Within DFT-PBEsol, Ga_Cd in rhombohedral UCdO₄ (1-in-4 replacement) is found to have a computed widest gap near the Fermi level of 1.794 eV and a computed gap between filled and empty levels of 0.000 eV.

Within DFT-PBEsol, Ga_Si (site 1 of 3) in ZrTi₂Pt₃Si₃ (zirconium titanium platinum silicide) in P3m1, #156 (1-in-12 replacement) is found to have a computed widest gap near the Fermi level of 0.981 eV and a computed gap between filled and empty levels of 0.000 eV.

In₂Ga₂P₃As in Fmm2, #42 was studied in evGW@r2SCAN, where its computed widest gap near the Fermi level equals 1.387 eV and its computed gap between filled and empty levels equals 1.387 eV.

Within DFT-HSE06, Hf substituting for Mg in MgTe in F-43m (1 in 16) is found to have a computed widest gap near the Fermi level of 2.489 eV, a computed gap between filled and empty levels of 0.752 eV, a net spin moment of the cell of 2 μB and a largest spin moment on one atom of 1.150 μB. Measurements on undoped MgTe (F-43m) find a band gap of 3.6 eV.

GeSi11 in P31m was studied in SOGGA11-X, where its computed widest gap near the Fermi level equals 2.605 eV and its computed gap between filled and empty levels equals 2.605 eV.

magnesium orthogermanate (Mg₂GeO₄) in Imma, #74 was studied in DFT-HSE06, where its computed widest gap near the Fermi level equals 4.975 eV and its computed gap between filled and empty levels equals 4.975 eV. In the lab, Mg2GeO4 (spinel, Fd-3m) shows an optical gap of 5.1 eV (film, spectroscopic ellipsometry).

Within optB88-vdW, Ba3SrNb2O9 in P-3m1 is found to have a computed widest gap near the Fermi level of 3.039 eV and a computed gap between filled and empty levels of 3.039 eV.

Within DFT-PBEsol, Br_Cl (1-fold site) in diaboleite (H₄Pb₂CuO₄Cl₂) (1-in-4 replacement) (remark: doubtful) is found to have a computed widest gap near the Fermi level of 1.016 eV.